delafossite AlCuO₂ in R3̄m, temperature: 300 by Boltzmann equation in the hybrid HSE06 => κl,avg (HSE06, T = 300 K) 61.1 W/m-K, lowest directional lattice thermal conductivity at room temperature from the Boltzmann transport equation with HSE06 53.29 W/m-K, κL,max/κL,min at room temperature (HSE06, BTE) 1.44, phonon ⟨Γ/ω⟩ at room temperature (HSE06, BTE) 0.83 %, coherence (tunnelling) conductivity normalised to total κL at room temperature (HSE06 + BTE) 0.24 % [lab value: thermal conductivity = 3.5 W/(m K) (delafossite, 298 K, bulk material)]
lutetium copper oxide (LuCuO₂) in R3̄m, temperature: 300 by Boltzmann equation in the hybrid HSE06 => κl,avg (HSE06, T = 300 K) 27.4 W/m-K, lowest directional lattice thermal conductivity at room temperature from the Boltzmann transport equation with HSE06 23.66 W/m-K, κL,max/κL,min at room temperature (HSE06, BTE) 1.48, phonon ⟨Γ/ω⟩ at room temperature (HSE06, BTE) 1.34 %, coherence (tunnelling) conductivity normalised to total κL at room temperature (HSE06 + BTE) 0.34 %
zinc blende BeSe, temperature: 300 by Boltzmann equation in the hybrid HSE06 => κl,avg (HSE06, T = 300 K) 109.0 W/m-K, lowest directional lattice thermal conductivity at room temperature from the Boltzmann transport equation with HSE06 109.42 W/m-K, κL,max/κL,min at room temperature (HSE06, BTE) 1.00, phonon ⟨Γ/ω⟩ at room temperature (HSE06, BTE) 0.16 %, coherence (tunnelling) conductivity normalised to total κL at room temperature (HSE06 + BTE) 0.30 %
ordered CdTe₀.₅S₀.₅ in I4̄2d, temperature: 300 by Boltzmann equation in the hybrid HSE06 => κl,avg (HSE06, T = 300 K) 5.4 W/m-K, lowest directional lattice thermal conductivity at room temperature from the Boltzmann transport equation with HSE06 5.35 W/m-K, κL,max/κL,min at room temperature (HSE06, BTE) 1.00, phonon ⟨Γ/ω⟩ at room temperature (HSE06, BTE) 1.32 %, coherence (tunnelling) conductivity normalised to total κL at room temperature (HSE06 + BTE) 1.64 %
manganese palladium platinum oxide (MnPdPt₂O₆) in Cmmm, temperature: 300 by Boltzmann equation in the hybrid HSE06 (remark: without scattering by spins) => κl,avg (HSE06, T = 300 K) 31.4 W/m-K, lowest directional lattice thermal conductivity at room temperature from the Boltzmann transport equation with HSE06 20.54 W/m-K, κL,max/κL,min at room temperature (HSE06, BTE) 2.14
tungsten oxide (WO₂) in P6₃/mmc, temperature: 300 by Boltzmann equation in the hybrid HSE06+D3 (remark: relaxed again to a c axis 7% shorter than its try's) => κl,avg (HSE06, T = 300 K) 208.4 W/m-K, lowest directional lattice thermal conductivity at room temperature from the Boltzmann transport equation with HSE06 6.35 W/m-K, κL,max/κL,min at room temperature (HSE06, BTE) 48.76, phonon ⟨Γ/ω⟩ at room temperature (HSE06, BTE) 0.30 %, coherence (tunnelling) conductivity normalised to total κL at room temperature (HSE06 + BTE) 0.01 %
CuPd3O4 in Pmna, temperature: 300 by Boltzmann equation in the hybrid HSE06 (remark: without scattering by spins) => κl,avg (HSE06, T = 300 K) 73.1 W/m-K, lowest directional lattice thermal conductivity at room temperature from the Boltzmann transport equation with HSE06 67.18 W/m-K, κL,max/κL,min at room temperature (HSE06, BTE) 1.14
GeN₂Si₂ in Cmc2₁, temperature: 300 by Boltzmann equation in the hybrid HSE06 => κl,avg (HSE06, T = 300 K) 49.3 W/m-K, lowest directional lattice thermal conductivity at room temperature from the Boltzmann transport equation with HSE06 38.33 W/m-K, κL,max/κL,min at room temperature (HSE06, BTE) 1.65, phonon ⟨Γ/ω⟩ at room temperature (HSE06, BTE) 0.30 %, coherence (tunnelling) conductivity normalised to total κL at room temperature (HSE06 + BTE) 0.00 %
tin sulfide (SnS₂) in Fd3̄m, temperature: 300 by Boltzmann equation in the hybrid HSE06 => κl,avg (HSE06, T = 300 K) 6.4 W/m-K, lowest directional lattice thermal conductivity at room temperature from the Boltzmann transport equation with HSE06 6.41 W/m-K, κL,max/κL,min at room temperature (HSE06, BTE) 1.00, phonon ⟨Γ/ω⟩ at room temperature (HSE06, BTE) 2.10 %, coherence (tunnelling) conductivity normalised to total κL at room temperature (HSE06 + BTE) 5.02 % [lab value: SnS2 (P-3m1): thermal conductivity = 3.45 W/(m K) (nanostructure, 16 nm, in the basal plane, 295 K, microfabricated thermoelectric measurement platform)]
AlBe₂N₄P in I4̄2m, temperature: 300 by Boltzmann equation in the hybrid HSE06 => κl,avg (HSE06, T = 300 K) 136.0 W/m-K, lowest directional lattice thermal conductivity at room temperature from the Boltzmann transport equation with HSE06 111.95 W/m-K, κL,max/κL,min at room temperature (HSE06, BTE) 1.32, phonon ⟨Γ/ω⟩ at room temperature (HSE06, BTE) 0.19 %, coherence (tunnelling) conductivity normalised to total κL at room temperature (HSE06 + BTE) 0.13 %
wurtzite ZnO in P63mc, temperature: 300 by Boltzmann equation in the hybrid HSE06 => κl,avg (HSE06, T = 300 K) 56.7 W/m-K, lowest directional lattice thermal conductivity at room temperature from the Boltzmann transport equation with HSE06 55.81 W/m-K, κL,max/κL,min at room temperature (HSE06, BTE) 1.05, phonon ⟨Γ/ω⟩ at room temperature (HSE06, BTE) 0.90 %, coherence (tunnelling) conductivity normalised to total κL at room temperature (HSE06 + BTE) 0.16 % [lab value: thermal conductivity = 54 W/(m K) (300 K, handbook value)]
chalcopyrite GeN₂Zn, temperature: 300 by Boltzmann equation in the hybrid HSE06 => κl,avg (HSE06, T = 300 K) 65.4 W/m-K, lowest directional lattice thermal conductivity at room temperature from the Boltzmann transport equation with HSE06 62.81 W/m-K, κL,max/κL,min at room temperature (HSE06, BTE) 1.12, phonon ⟨Γ/ω⟩ at room temperature (HSE06, BTE) 0.64 %, coherence (tunnelling) conductivity normalised to total κL at room temperature (HSE06 + BTE) 0.46 %
Ta2Ni2InGa in P-4m2, temperature: 300 by Boltzmann equation in the hybrid HSE06 => κl,avg (HSE06, T = 300 K) 13.4 W/m-K, lowest directional lattice thermal conductivity at room temperature from the Boltzmann transport equation with HSE06 12.16 W/m-K, κL,max/κL,min at room temperature (HSE06, BTE) 1.15, phonon ⟨Γ/ω⟩ at room temperature (HSE06, BTE) 0.63 %, coherence (tunnelling) conductivity normalised to total κL at room temperature (HSE06 + BTE) 0.66 %
Cu2Ta4O11 in C2/c, temperature: 300 by Boltzmann equation in the hybrid HSE06 => κl,avg (HSE06, T = 300 K) 2.56 W/m-K, average frequency-normalised phonon broadening at room temperature at the HSE06 level 3.0 %, coherence (tunnelling) conductivity normalised to total κL at room temperature (HSE06 + BTE) 25.23 %
CuAu-ordered Ga₀.₅Al₀.₅N in P4̄m2, temperature: 300 by Boltzmann equation in the hybrid HSE06 => κl,avg (HSE06, T = 300 K) 148.8 W/m-K, lowest directional lattice thermal conductivity at room temperature from the Boltzmann transport equation with HSE06 122.83 W/m-K, κL,max/κL,min at room temperature (HSE06, BTE) 1.32, phonon ⟨Γ/ω⟩ at room temperature (HSE06, BTE) 0.33 %, coherence (tunnelling) conductivity normalised to total κL at room temperature (HSE06 + BTE) 0.04 %
Ba₂O₆SbSc in Fm3̄m, temperature: 300 by Boltzmann equation in the hybrid HSE06 => κl,avg (HSE06, T = 300 K) 8.3 W/m-K, lowest directional lattice thermal conductivity at room temperature from the Boltzmann transport equation with HSE06 8.31 W/m-K, κL,max/κL,min at room temperature (HSE06, BTE) 1.00, phonon ⟨Γ/ω⟩ at room temperature (HSE06, BTE) 1.60 %, coherence (tunnelling) conductivity normalised to total κL at room temperature (HSE06 + BTE) 3.48 %
Al2Ti2SiO9 in C2/c, temperature: 300 by Boltzmann equation in the hybrid HSE06 => κl,avg (HSE06, T = 300 K) 3.5 W/m-K, lowest directional lattice thermal conductivity at room temperature from the Boltzmann transport equation with HSE06 2.87 W/m-K, κL,max/κL,min at room temperature (HSE06, BTE) 1.43, phonon ⟨Γ/ω⟩ at room temperature (HSE06, BTE) 4.57 %, coherence (tunnelling) conductivity normalised to total κL at room temperature (HSE06 + BTE) 33.31 %
BBe₂CuSe₄ in I4̄2m, temperature: 300 by Boltzmann equation in the hybrid HSE06 => κl,avg (HSE06, T = 300 K) 18.3 W/m-K, lowest directional lattice thermal conductivity at room temperature from the Boltzmann transport equation with HSE06 18.08 W/m-K, κL,max/κL,min at room temperature (HSE06, BTE) 1.04, phonon ⟨Γ/ω⟩ at room temperature (HSE06, BTE) 0.62 %, coherence (tunnelling) conductivity normalised to total κL at room temperature (HSE06 + BTE) 0.62 %
AlBaO₆SrTa in F4̄3m, temperature: 300 by Boltzmann equation in the hybrid HSE06 => κl,avg (HSE06, T = 300 K) 7.1 W/m-K, lowest directional lattice thermal conductivity at room temperature from the Boltzmann transport equation with HSE06 7.09 W/m-K, κL,max/κL,min at room temperature (HSE06, BTE) 1.00, phonon ⟨Γ/ω⟩ at room temperature (HSE06, BTE) 1.67 %, coherence (tunnelling) conductivity normalised to total κL at room temperature (HSE06 + BTE) 5.06 %
β-CSi, temperature: 300 by Boltzmann equation in the hybrid HSE06 => κl,avg (HSE06, T = 300 K) 517.8 W/m-K, lowest directional lattice thermal conductivity at room temperature from the Boltzmann transport equation with HSE06 517.82 W/m-K, κL,max/κL,min at room temperature (HSE06, BTE) 1.00, phonon ⟨Γ/ω⟩ at room temperature (HSE06, BTE) 0.12 %, coherence (tunnelling) conductivity normalised to total κL at room temperature (HSE06 + BTE) 0.58 % [lab value: thermal conductivity = 4.9 W/(cm K) (β)]
F₄Ga₂O in P2₁/c, temperature: 300 by Boltzmann equation in the hybrid HSE06 => κl,avg (HSE06, T = 300 K) 3.8 W/m-K, lowest directional lattice thermal conductivity at room temperature from the Boltzmann transport equation with HSE06 2.53 W/m-K, κL,max/κL,min at room temperature (HSE06, BTE) 1.91, average frequency-normalised phonon broadening at room temperature at the HSE06 level 2.6 %, coherence (tunnelling) conductivity normalised to total κL at room temperature (HSE06 + BTE) 16.00 %